(110)-oriented tetragonal Ag$_{8}$Y surface (I4/mmm, no. 139), 6.2 Å film by DFT (PBEsol) → work function 4.4 eV
Ta$_{3}$CSe$_{3}$, neutral Se-on-C antisite defect in a sheet, 28-atom cell by DFT (r2SCAN) → work function 5.0 eV
orthorhombic Pd$_{3}$Y$_{4}$Ge (Pmm2, no. 25), neutral H interstitial, 32-atom cell, from the pure elements by DFT (r2SCAN) → defect formation energy -0.6 eV
(100)-oriented tetragonal Y$_{2}$Ge$_{3}$N$_{4}$O$_{3}$ surface (P$\bar{4}$2$_{1}$m, no. 113), 11.7 Å film by r2SCAN+D3(BJ) → ionization energy 5.5 eV
Ni$_{2}$Pt$_{4}$Co$_{3}$, (100)-oriented slab, about 8 Å thick (on the ordered crystal's own axes), with Pd for the outermost Pt by DFT (r2SCAN) → density of states within about 0.2 eV of the Fermi level 0.859 states/eV per atom, spin polarisation near the Fermi level -63.25 %, largest spin moment on one atom 2.180 μB
rhombohedral Bi$_{2}$BaO$_{4}$ (R$\bar{3}$m, no. 166), 2D form, 3 layers by HISS → calculated smallest direct gap 4.166 eV
CoSb2-type iridium pernitride by hybrid DFT (HSE06) → lattice constant a 4.817 Å, lattice constant b 4.886 Å, lattice constant c 4.858 Å, density 13.45 g/cm³, mean distance to the nearest neighbour 1.620 Å, β of the conventional cell 107.9 °
Au5Ag4Ge (P4/mmm) by SevenNet-l3i5 (machine-learned potential) → bulk modulus 108 GPa
trigonal GaAg$_{2}$Mg$_{6}$ (P$\bar{3}$m1, no. 164), neutral Mg vacancy (next to 3 Ag, 1 Ga and 10 Mg), 36-atom cell by hybrid DFT (HSE06) → density of states within about 0.4 eV of the Fermi level 0.266 states/eV per atom
monoclinic AlCoLa (C2/m, no. 12) by r2SCAN-L → calculated band gap 0.0 eV
(001)-oriented monoclinic AgCr$_{2}$S$_{4}$ surface (C2/m, no. 12), 5.3 Å film by DFT-LDA (remark: doubtful) → largest spin moment on one atom 0.001 μB
(110)-oriented tetragonal Cu$_{4}$Pt surface (I4/mmm, no. 139), 3.9 Å film by DFT (r2SCAN) (remark: doubtful) → density of states within about 0.2 eV of the Fermi level 0.434 states/eV per atom
cubic GaRhV$_{6}$ (Pm$\bar{3}$, no. 200), neutral vanadium vacancy, 32-atom cell by HISS → density of states within about 0.4 eV of the Fermi level 0.645 states/eV per atom
orthorhombic ZnHgCd$_{2}$Se$_{4}$ (Amm2, no. 38), neutral Hg vacancy, 32-atom cell by optB86b-vdW → calculated widest gap near the Fermi level 0.374 eV, calculated gap between filled and empty levels 0.000 eV
rhombohedral TcCsCl$_{6}$ (R$\bar{3}$m, no. 166), substitutional Ba impurity at the Cs site, 1 in 4 by DFT (r2SCAN) (remark: doubtful: the average over energy may be far from the value at the Fermi level itself, and can even change the other way) → density of states within about 0.4 eV of the Fermi level 0.897 states/eV per atom
tetragonal In$_{2}$Ru (P4/mmm, no. 123), substitutional Cd impurity at the In site, 1 in 16 by DFT-LDA → density of states within about 0.4 eV of the Fermi level 0.483 states/eV per atom
hexagonal GaBa (P6$_{3}$/mmc, no. 194), neutral Ga vacancy, 24-atom cell, Ba-rich by hybrid DFT (HSE06) (remark: doubtful: it includes the strain energy of another functional's geometry) → defect formation energy -0.3 eV
(11$\bar{2}$0)-oriented hexagonal AuV$_{4}$AsN$_{2}$ surface (P$\bar{6}$m2, no. 187), 4.5 Å film by r2SCAN+SOC (remark: doubtful: it includes the strain energy of another functional's geometry) → surface energy 1.8 J/m2
monoclinic MoW$_{2}$NbSe$_{8}$ (Cm, no. 8), neutral W vacancy (site 1 of 2), 24-atom cell by r2SCAN+D3(BJ) → density of states within about 0.4 eV of the Fermi level 0.145 states/eV per atom
orthorhombic ZrZnAg$_{2}$Se$_{4}$ (Fmm2, no. 42) by hybrid DFT (HSE06) → median energy of the optical transitions 4.838 eV
beta-Al$_{9}$Mn$_{3}$Si by DFT (r2SCAN) → lattice constant a 7.459 Å, lattice constant c 7.694 Å; vs measured: a = 7.513, c = 7.745 Å
(100)-oriented tetragonal CuNiPtTa surface (I$\bar{4}$m2, no. 119), 3.8 Å film by GAM → work function 4.7 eV
face-centered cubic rhodium, substitutional Mo, 1 in 27 by vdW-DF-C09 (remark: doubtful: it includes the strain energy of another functional's geometry) → substitution energy -1.2 eV
monoclinic CdCu$_{2}$SiS$_{2}$Te$_{2}$ (C2, no. 5) by vdW-DF2 → calculated widest gap near the Fermi level 0.560 eV, calculated gap between filled and empty levels 0.560 eV